Simulation summary

crystal & space group & system & method & remark & result & experimental value \\
\hline
hexagonal V$_3$Zn$_3$Al(0001) surface & P6$_3$/m & 4.3 Å thick film & r2SCAN & - & work function 4.58 eV & - \\
trigonal ZrNbMoN$_3$ & P-3m1 & neutral interstitial hydrogen (H$_{\mathrm{i}}$), 48-atom supercell, referenced to the pure elements & HSE06 & doubtful: it includes the strain energy of another functional's geometry & defect formation enthalpy ΔH$_f$ 0.26 eV & - \\
hexagonal Cr$_4$AuGeC$_2$ & P-6m2 & antimony replacing chromium (Sb$_{\mathrm{Cr}}$) (site 2 of 2), substituted fraction x = 1/16 & HSEsol & doubtful: the cells may be in different spin or electronic states, so their differences needn't come from the stated change & electronic density of states near the Fermi level (within about 0.4 eV) 0.263 states/eV per atom; total magnetization of the cell 44.63 μB & - \\
orthorhombic Al$_3$PAsSb(110) surface & C222$_1$ & 11.0 Å thick film & r2SCAN & - & γ$_{surf}$ 1.32 J/m^2 & - \\
trigonal Ge$_6$SSe$_3$Te$_2$ & P3m1 & neutral sulfur antisite on the selenium site (S$_{\mathrm{Se}}$) (site 2 of 3), 36-atom supercell, referenced to the pure elements & r2SCAN & - & defect formation enthalpy ΔH$_f$ 0.04 eV & - \\
Sr2Ni2As2N & C2/m & Ge substituting for As, 1 in 8 & rev-vdW-DF2 & doubtful: it includes the strain energy of another functional's geometry & substitution energy E$_{sub}$ 0.50 eV & - \\
CaY3Zr2N6 & C2/m & - & r2SCAN & - & enthalpy of formation -1.89 eV/atom & - \\
rhombohedral CaCu$_2$Al(11-20) surface & R3m & 4.2 Å thick film & r2SCAN & - & work function 3.68 eV & - \\
trigonal FeNiTe & P-3m1 & sheet, 2 monolayers & PBEsol+DMFT & - & calculated bandgap 0.00 eV & - \\
rhombohedral Cd$_7$S$_2$Te$_5$ & R3m & neutral cadmium vacancy (V$_{\mathrm{Cd}}$) (site 3 of 7), supercell of 42 atoms & r2SCAN+D3(BJ)-ATM & doubtful & total magnetization of the cell 0.232 μB; maximum site-projected spin moment 0.091 μB & - \\
rhombohedral LuLaO$_2$(11-20) surface & R-3m & 10.1 Å thick film & HSE06 & - & calculated bandgap 0.00 eV & - \\
tetragonal Pt$_4$NiAg(110) surface & P4/mmm & 7.8 Å thick film & PBEsol & - & γ$_{surf}$ 2.14 J/m^2 & - \\
post-perovskite MgGeO3 & Cmcm & Ni substituting for Mg, 1 in 6 & DD-PBE0 & - & calculated width of the largest electronic gap close to E$_F$ 5.378 eV; calculated E$_{gap}$ (HOMO-LUMO) 5.378 eV; total magnetization of the cell 2 μB; maximum site-projected spin moment 1.718 μB & undoped MgGeO3 (Pbca): optical gap 5.68 eV (polycrystal, 295 K, diffuse reflectance) \\
Pb4SSe3 & C2/m & (010) surface, 4.3 Å film & r2SCAN & - & E$_{vac}$ − E$_{CBM}$ 3.06 eV & - \\
tetragonal Ba$_2$BiNbO$_6$ & I4/m & neutral oxygen vacancy (V$_{\mathrm{O}}$) (4-fold site), 40-atom supercell, referenced to the pure elements & TM & doubtful: it includes the strain energy of another functional's geometry & defect formation enthalpy ΔH$_f$ 4.17 eV & - \\
triclinic MgPb$_3$S$_3$Se & P1 & neutral magnesium vacancy (V$_{\mathrm{Mg}}$), supercell of 32 atoms & optB86b-vdW & - & calculated width of the largest electronic gap close to E$_F$ 0.990 eV; calculated E$_{gap}$ (HOMO-LUMO) 0.000 eV & - \\